[DFT-PBE] monoclinic IrNiSi4 (iridium nickel silicide) in C2/m, #12: atomic volume = 14.5 A^3/atom
[rVV10] trigonal GeBiGa3Te7 in P3m1, #156: atomic volume = 30.0 A^3/atom
[PET-OMAD-S+D3(BJ) (machine-learned potential)] trigonal Hf2TiS3Se3 in P3m1, #156, biaxially strained by +2.4% in the (0001) plane: atomic volume = 20.9 A^3/atom
[DFT-PBEsol] trigonal YScAlN3 (yttrium scandium aluminum nitride) in P3m1, #156: atomic volume = 11.2 A^3/atom
[DFT-PBEsol] hexagonal Ni6Ge2P in P-62m, #189: atomic volume = 11.4 A^3/atom
[DFT-PBE] orthorhombic WTaAl4 intermetallic in Imma, #74: atomic volume = 15.7 A^3/atom
[DFT-PBEsol] Fe3Co2 in Fmmm, -1% biaxial strain in the (100) plane: atomic volume = 10.8 A^3/atom
[PET-MAD-S 1.6 (machine-learned potential)] SrAgSeCl in P4/nmm: atomic volume = 24.5 A^3/atom
[DFT-PBEsol] monoclinic Mg3Zn4O7 (magnesium zinc oxide) in Cm, #8, Cm ordering, 48% unlike pairs: atomic volume = 11.9 A^3/atom
[revPBE+D3(BJ)] rhombohedral Hg4CdSeTe4 in R3m, #160: atomic volume = 33.7 A^3/atom
[DFT-PBEsol] rhombohedral Si2GeSn in R3m, #160: atomic volume = 24.1 A^3/atom
[PET-MAD-S 1.6 (machine-learned potential)] Cs2AgLaCl6 in Fm-3m: atomic volume = 33.1 A^3/atom
[DFT-PBEsol] Li2PtGa in F-43m: atomic volume = 13.6 A^3/atom; vs measured: volume = 13.97 Å³/atom (diffraction)
[optB88-vdW] trigonal NbS2 (niobium sulfide) in P-3m1, #164: atomic volume = 19.5 A^3/atom
[PET-OMat-S (machine-learned potential)] AlWN2 in Imm2: atomic volume = 9.6 A^3/atom
[rev-vdW-DF2] Sb2S3 in C2/m: atomic volume = 24.7 A^3/atom; vs measured: Sb2S3 (Pnma): volume = 24.37 Å³/atom (diffraction)